First-principles data

compound; symmetry; case; measured; functional; remark; result
Ge2Si5C; Pmm2; neutral C vacancy, 32-atom cell; -; DFT-PBEsol; -; density of states within about 0.4 eV of the Fermi energy 0.179 states/eV per atom
GeSi5N8; Pm; neutral N vacancy (site 1 of 8), 28-atom cell; -; RPBE+D3; -; "total spin moment ms of the cell 1 Bohr magnetons; maximum site-projected spin moment 0.216 Bohr magnetons"
cubic ordered GaAs0.75P0.25; P-43m, no. 215; neutral V_As defect, 32-atom cell, from the pure elements; -; PET-OMat-S (machine-learned potential); -; formation energy E_f 2.98 eV
Fe2Co3Ni3; Pmmm; -; -; DFT-PBE; -; "length of lattice vector a 3.521 Å; unit cell dimension b 3.541 Å; c-axis lattice parameter 7.121 Å"
ordered Hf0.5Zr0.5; -; film with its surfaces parallel to the (11-20) planes, about 10 Å thick, with Al for the outermost Hf; -; DFT-PBE; -; workfunction 3.56 eV
berndtite (SnS2); P-3m1, no. 164; -; band gap = 2.34 eV (indirect absorption edge at 5-300 K); DFT-PBE; -; computed energy gap 1.22 eV
triclinic ordered Hg0.5Zn0.5Ga2S4; P1, no. 1; neutral V_S defect (site 1 of 4), 28-atom cell; -; HSE06@PBE; -; "computed widest DOS gap near the Fermi level EF 2.707 eV; computed energy gap between occupied and unoccupied states 2.707 eV"
beta-Li2SO4; P21/c; (001) surface, 8.0 Å film; -; r2SCAN+D4; -; computed lowest direct band-gap energy E_dir 6.495 eV
monoclinic ordered ZnTe0.25S0.25Se0.5; Pm, no. 6; -; -; Stillinger-Weber (force field); -; "Hill-averaged shear modulus GH 34.33 GPa; Young's modulus (Voigt–Reuss–Hill average) 90.08 GPa; highest Gamma-point phonon wavenumber of the calculated cell 415.4 cm⁻¹; energy relative to the composition-weighted average of Zn2SSe and Zn2TeSe in their Pmc21 forms 26.02 meV/atom; polycrystalline Poisson's ratio ν (Hill average) 0.312; polycrystalline longitudinal elastic wave velocity vl 4.965 km s⁻¹"
YPb2VO6; Amm2; -; -; DFT-PBEsol; -; bulk modulus B0 68 GPa
orthorhombic TiGeO4; Cmmm, no. 65; -; -; DFT-PBEsol; -; average volume per atom 9.9 Å^3/atom
Na3BSeS2; C2/c; -; -; DFT-r2SCAN; -; average electron effective mass 1.33 m_0
SnGe5; P3m1; Ga substituting for Sn, 1 in 4; -; PET-OMat-S (machine-learned potential); -; substitution energy E_sub -0.15 eV
L12 MnPt3; Pm-3m; (111) surface, 6.7 Å film; -; DFT-PBEsol; -; surface energy γ 2.05 J m⁻²
HfTiNbVO8; Pm; -; -; DFT (LDA); doubtful: it includes the strain energy of another functional's geometry; energy relative to the composition-weighted average of HfTi2VO8 and HfNb2VO8 in their P2/m forms -9.859 meV/atom
monoclinic Sn2Si5Ge7; Cm, no. 8; Ga_Si defect (site 3 of 5), 1 in 15; -; DFT-r2SCAN; doubtful; substitution energy E_sub -0.35 eV
W3S5Se; Cm; Mo substituting for W (next to 5 S and 1 Se), 1 in 9; -; HSE06@PBE; -; "computed widest DOS gap near the Fermi level EF 1.327 eV; computed energy gap between occupied and unoccupied states 1.327 eV"
MnP; Pnma; (001) surface, 11.6 Å film; bulk MnP (Pnma): band gap = 0 eV (a metal, no gap); DFT-r2SCAN; -; computed energy gap 0.00 eV
Mn4Fe8CoNi3; I4mm; -; -; MEAM (force field); -; "highest Gamma-point phonon wavenumber of the calculated cell 275.9 cm⁻¹; energy relative to the composition-weighted average of MnFe2Co and MnFe2Ni in their P4mm forms 1.467 meV/atom"
orthorhombic CaMg3F8; Immm, no. 71; -; -; DFT-PBE; -; "orientationally averaged electronic relative permittivity εr,∞ 2.037; direction-averaged n(0) 1.427"
tetragonal FePtPd2Ni4; P4mm, no. 99; -; -; DFT-r2SCAN; -; "length of lattice vector a 3.721 Å; c-axis lattice parameter 7.243 Å"
Al5P4As; R3m; (11-20) surface, 7.8 Å film; -; DFT-PBE; -; "average nearest-neighbor distance 2.358 Å; vertical distance between the film's topmost and bottommost nuclei 6.653 Å; minimum nearest-neighbour distance 2.335 Å"
ZrGa2-type TiAl2 (010) surface; -; 12.2 Å film; -; DFT-r2SCAN; -; workfunction 4.33 eV
Heusler MnCo2Ge (110) surface; -; 6.0 Å film; -; DFT-PBEsol; -; workfunction 4.74 eV